[PBE+U] rhombohedral lithium iron fluoride (LiFeF6) [R-3]: net magnetic moment = 0.00 μB per atom
[r2SCAN+U] orthorhombic lithium nickel fluoride (Li2NiF5) [Immm]: volume = 11.0 Å³ per atom
[r2SCAN+rVV10] RuMo2Te4 [P-1], no spin: volume = 25.2 Å³ per atom
[PBE] tetragonal La2B7C [P4bm], NM calculation: theoretical band gap = 0.00 eV
[crystal optics for second-harmonic generation (r2SCAN+rVV10's bands, shifted to HSE06's gap)] orthorhombic barium aluminum sulfide (BaAl2S4) [Ama2], wavelength: 1550: birefringence at 1550 nm = 0.083, shortest phase-matched harmonic = 412 nm
[PBEsol] Sc6Zr2Fe [I4/mmm]: formation energy = -0.03 eV per atom
[r²SCAN] rhombohedral lithium tin boride (Li8SnB) [R-3m]: formation energy = 0.00 eV per atom
[the learned potential PET-MAD (on structures that it relaxed and DFT didn't)] orthorhombic lithium nickel cobalt oxide (LiNiCoO4) [Imma], ion: Li, by: vacancy: migration barrier for Li by vacancies, by a learned potential = 0.21 eV, migration barrier for Li by vacancies in all three directions, by a learned potential = 0.51 eV
[r²SCAN] tetragonal BiCuOS [P4/nmm]: formation energy = -0.76 eV per atom
[r²SCAN] perovskite YGaO3 [Pnma], NM calculation: density = 6.25 g/cm³, cohesive energy = 6.10 eV/atom
[r²SCAN] Tm6MnBi2 [P-62m] (remark: 4f moments left out): largest atomic moment = 3.56 μB, magnetisation = 0.04 T, size of the spin polarisation at Fermi level = 21 %, lead of parallel spins over the best other order = 41 meV per magnetic atom
[r2SCAN+rVV10] orthorhombic Cs2SiP2 [Ibam]: net magnetic moment = 0.00 μB per atom
[r²SCAN] hexagonal iron molybdenum nitride (FeMoN2) [P63/mmc]: largest atomic moment = 3.35 μB, magnetisation = 0.00 T, size of the spin polarisation at Fermi level = 0.0 %, lead of parallel spins over the best other order = -28 meV per magnetic atom
[HSE06] monoclinic ordered PdSe0.5S1.5 [P21]: theoretical band gap = 0.84 eV
[HSE06] cubic thallium scandium fluoride (Tl3ScF6) [Fm-3m]: theoretical band gap = 4.00 eV
[r2SCAN+rVV10] orthorhombic Ti3RhIr2Bi3 intermetallic [Imm2]: formation energy = -0.57 eV per atom
[r²SCAN] Mn3Ge2Te6 [P-31c]: largest atomic moment = 4.47 μB, magnetisation = 0.18 T, lead of parallel spins over the best other order = -54.5 meV per magnetic atom
[HSE06] Cu2MgSnS4 [I-4]: theoretical band gap = 1.51 eV [lab value: Cu2MgSnS4 (I-4): band gap = 1.55 eV (film, optical absorption)]
[HSE06] Cu2MgS2 [P-3m1]: theoretical least direct gap = 2.28 eV
[r²SCAN] CsAu2F7 [C2/c]: density = 5.94 g/cm³, energy above competing phases = 7 meV/atom, cohesive energy = 3.01 eV/atom
[r²SCAN] hexagonal tungsten carbide (WC) [P63/mmc]: net magnetic moment = 0.00 μB per atom
[r2SCAN+rVV10] orthorhombic UO2(OH)2·H2O [Ima2]: formation energy = -1.92 eV per atom [lab value: UO3(H2O)2 (phase not stated): formation enthalpy = -446.2 kcal/mol (298 K)]
[r2SCAN+U] tetragonal nickel manganese fluoride (Ni2MnF6) [P42/mnm]: net magnetic moment = 0.00 μB per atom
[r2SCAN+U] K2NiF4-type K2CoF4 [I4/mmm]: largest atomic moment = 2.62 μB, magnetisation = 0.00 T, lead of parallel spins over the best other order = -36 meV per magnetic atom
[HSE06] chalcopyrite BeGeAs2: volume = 19.7 Å³ per atom
[HSE06] BaCa(CO3)2 [R32]: theoretical band gap = 6.44 eV
[HSE06] hexagonal SrZnSbH [P63mc]: net magnetic moment = 0.00 μB per atom
[r2SCAN+rVV10] spinel Y2CdTe4 [Fd-3m]: net magnetic moment = 0.00 μB per atom
[r²SCAN] cubic Na6NbPS8 [F-43m]: density = 1.34 g/cm³, energy above competing phases = 60 meV/atom, cohesive energy = 3.62 eV/atom
[r²SCAN] LiCoCuSi [F-43m]: volume = 11.0 Å³ per atom
[HSE06] orthorhombic Co3O5(OH) [Pmn21]: theoretical least direct gap = 0.39 eV
[r2SCAN+rVV10] B2O3 [C2]: volume = 9.3 Å³ per atom [lab value: B2O3 (P3121): volume = 9.05 Å³/atom (diffraction)]